{"formula": "rhombohedral Ni5MnTi2O12", "sg": "R3, no. 146", "xc": "r2SCAN+U", "E_f [eV atom⁻¹]": -1.88}
{"formula": "monoclinic Cs3InSb2", "sg": "C2/m, no. 12", "case": "(101) face", "xc": "r2SCAN meta-GGA", "valence band maximum below the vacuum level [eV]": 2.58}
{"formula": "Sr2LaV2O7", "sg": "I4/mmm", "case": "double counting: following, bands: r2scan, kelvin: 600", "xc": "r2SCAN+DMFT at 600 K, paramagnetic, with an assumed rate for phonons", "electrical resistivity at 600 K from dynamical mean-field theory [uOhm cm]": 248}
{"formula": "Ni2InO4", "sg": "Fd-3m", "xc": "r2SCAN meta-GGA", "E_f [eV atom⁻¹]": -1.33}
{"formula": "monoclinic YCo3O6", "sg": "C2/m, no. 12", "case": "temperature: 300", "xc": "Boltzmann equation in PET-MAD, on a structure that the potential relaxed and DFT didn't", "wave-like tunneling fraction of κ_L at 300 K from the Boltzmann transport equation with a machine learning potential [%]": 0.88, "MLIP-BTE ratio of four-phonon to total scattering for heat-conducting modes at T = 300 K [%]": 4.2, "thermal-conductivity-weighted median phonon mean free path at 300 K from the BTE with a machine-learning interatomic potential [nm]": 29.4, "lattice thermal conductivity κ_a at 300 K (Boltzmann transport, ML potential) [W m⁻¹ K⁻¹]": 38.98, "lattice thermal conductivity along the b axis at 300 K from the Boltzmann transport equation with a machine-learning potential [W m⁻¹ K⁻¹]": 30.64, "lattice thermal conductivity along [001] at 300 K obtained by solving the BTE with MLIP force constants [W m⁻¹ K⁻¹]": 14.57}
{"formula": "triclinic Ca10Cr4O17(PO4)2", "sg": "P1, no. 1", "xc": "PBEsol+U", "total (electronic + ionic) dielectric constant": 15.2}
{"formula": "rhombohedral ZnAl4As4Se", "sg": "R3m, no. 160", "case": "temperature: 300", "xc": "Boltzmann equation in PET-MAD, on a structure that the potential relaxed and DFT didn't", "direction-averaged lattice thermal conductivity at 300 K from the phonon BTE with a machine-learning interatomic potential [W m⁻¹ K⁻¹]": 23.73, "lattice thermal conductivity along the most conductive direction at 300 K from the Boltzmann transport equation with a machine-learned potential [W m⁻¹ K⁻¹]": 27.59, "Boltzmann-transport lattice thermal conductivity κ_l along the poorest-conducting direction at 300 K from a machine-learned force field [W m⁻¹ K⁻¹]": 16.02, "max/min LTC anisotropy at 300 K (MLIP-BTE)": 1.72, "average lattice thermal conductivity without isotope scattering at 300 K from the Boltzmann transport equation with a machine-learned interatomic potential [W m⁻¹ K⁻¹]": 24.13, "MLIP-predicted mean relative line width of the phonon modes at 300 K from the Peierls-Boltzmann equation [%]": 0.55}
{"formula": "Ir2Pt6BeSi3", "sg": "R3m", "case": "(10-14) surface", "xc": "r2SCAN meta-GGA", "specific surface energy [J m-2]": 1.96}
{"formula": "orthorhombic perovskite samarium scandate", "xc": "r2SCAN meta-GGA", "highest Γ-point phonon frequency without LO–TO splitting [cm⁻¹]": 668, "absolute Raman efficiency of the dominant line in the 120–400 cm⁻¹ window [10⁻⁹ per cm and steradian]": 37.6, "integrated intensity of the strongest Raman peak between 120 and 400 cm⁻¹ relative to the whole spectrum [%]": 9, "Raman efficiency summed over all non-longitudinal modes between 120 and 400 cm⁻¹ [10⁻⁹ per cm and steradian]": 186.6, "measured": "highest zone-centre phonon 665 cm⁻¹ (295 K, polarized Raman)"}
{"formula": "cubic KNa2Bi", "sg": "Fm-3m, no. 225", "xc": "a learned potential, at 300 K with vibrations, on a structure that the potential relaxed and DFT didn't", "V(300 K) from an ML potential including phonons [Å³/atom]": 31.18}
{"formula": "orthorhombic vanadium monoxide (VO)", "sg": "Pmmn, no. 59", "case": "temperature: 300, mass of: O, mass: 4.0", "xc": "Boltzmann equation in r2SCAN+U, with O's mass set to 4", "remark": "without scattering by spins", "b-axis κ_L at 300 K (r2SCAN+U, phonon BTE, one element's mass altered) [W m⁻¹ K⁻¹]": 121.43, "r²SCAN+U Boltzmann transport lattice thermal conductivity κ_lat along c at 300 K with one element assigned a different mass [W m⁻¹ K⁻¹]": 92.09}
{"formula": "orthorhombic HfTa2Fe3Sb3", "sg": "Imm2, no. 44", "case": "wavelength: 827, thickness: 10", "xc": "r2SCAN, from the optical spectrum", "free-carrier plasma energy [eV]": 2.31}
{"formula": "rhombohedral ordered K0.5Na0.5Cl", "sg": "R-3m, no. 166", "case": "(10-14) face", "xc": "r2SCAN+rVV10", "specific surface energy [J m-2]": 0.22}
{"formula": "delafossite CuGaO2", "sg": "R-3m", "xc": "r2SCAN+D4", "K_0 [GPa]": 179, "measured": "bulk modulus 202 GPa (delafossite, powder)"}
{"formula": "monoclinic Cu(NH2)2", "sg": "C2/m, no. 12", "xc": "r2SCAN+rVV10", "magnetic moment [μ_B/atom]": 0.00}
{"formula": "trigonal PtSn3Se2S6", "sg": "P-3m1, no. 164", "xc": "HSE06+D3", "volume per atom [Å³/atom]": 21.1}
{"formula": "monoclinic yttrium oxyorthogermanate (Y2GeO5)", "sg": "C2/m, no. 12", "case": "temperature: 300", "xc": "Boltzmann equation in PET-MAD, on a structure that the potential relaxed and DFT didn't", "direction-averaged lattice thermal conductivity at 300 K from the phonon BTE with a machine-learning interatomic potential [W m⁻¹ K⁻¹]": 13.31, "lattice thermal conductivity along the most conductive direction at 300 K from the Boltzmann transport equation with a machine-learned potential [W m⁻¹ K⁻¹]": 15.45, "Boltzmann-transport lattice thermal conductivity κ_l along the poorest-conducting direction at 300 K from a machine-learned force field [W m⁻¹ K⁻¹]": 9.63, "max/min LTC anisotropy at 300 K (MLIP-BTE)": 1.60, "average lattice thermal conductivity without isotope scattering at 300 K from the Boltzmann transport equation with a machine-learned interatomic potential [W m⁻¹ K⁻¹]": 13.38, "MLIP-predicted mean relative line width of the phonon modes at 300 K from the Peierls-Boltzmann equation [%]": 1.55}
{"formula": "rhombohedral Zr3B3N", "sg": "R3m, no. 160", "xc": "r2SCAN meta-GGA", "remark": "the magnetic order is undecided", "magnetic moment [μ_B/atom]": 0.02}
{"formula": "hexagonal ordered InAs0.25P0.75", "sg": "P6_3mc, no. 186", "case": "(20-23) face", "xc": "r2SCAN+rVV10", "specific surface energy [J m-2]": 0.87}
{"formula": "monoclinic K7GaAs2", "sg": "C2/m, no. 12", "xc": "r2SCAN meta-GGA", "E_f [eV atom⁻¹]": -0.34}
{"formula": "rhombohedral GeAs4", "sg": "R-3m, no. 166", "xc": "r2SCAN+rVV10", "magnetic moment [μ_B/atom]": 0.00}
{"formula": "NaSr2MgRe2O9", "sg": "P4/mmm", "xc": "r2SCAN meta-GGA", "K_0 [GPa]": 150}
{"formula": "Al2TeO6", "sg": "Pbcn", "xc": "r2SCAN meta-GGA", "E_f [eV atom⁻¹]": -2.35}
{"formula": "Cd3Ni2InO6", "sg": "C2/m", "xc": "r2SCAN meta-GGA", "polarization-dependent reflectance difference (555 nm) [points]": 1}
{"formula": "Ca2CdBi2", "sg": "Pm", "xc": "r2SCAN+rVV10", "E_f [eV atom⁻¹]": -0.80}
{"formula": "trigonal NaMnTe2", "sg": "P-3m1, no. 164", "xc": "r2SCAN meta-GGA", "remark": "the magnetic order is undecided", "magnetic moment [μ_B/atom]": 1.00}
{"formula": "half-Heusler VCoSn", "case": "temperature: 300, bands: hse06, carriers: holes, doping: 19", "xc": "strained cells' stresses (r2SCAN)", "longitudinal modulus used as AMSET input [GPa]": 248}
{"formula": "cubic Cs2LiScF6", "sg": "Fm-3m, no. 225", "case": "(110) face", "xc": "r2SCAN meta-GGA", "remark": "perhaps lowered by a distortion", "specific surface energy [J m-2]": 0.31}
{"formula": "TlInSe2", "sg": "R-3m", "xc": "r2SCAN+rVV10", "E_f [eV atom⁻¹]": -0.65}
{"formula": "SrTa2Si4O14", "sg": "Pc", "xc": "r2SCAN meta-GGA", "E_f [eV atom⁻¹]": -3.08}
{"formula": "Ni4Ta2O9", "sg": "P-3c1", "xc": "r2SCAN+U", "ρ [g cm⁻³]": 7.73, "formation energy with respect to competing phases [meV/atom]": 17}
{"formula": "tetragonal KLa2Sc2Ru2As2O5", "sg": "I4/mmm, no. 139", "case": "(101) face", "xc": "r2SCAN meta-GGA", "WF [eV]": 2.39}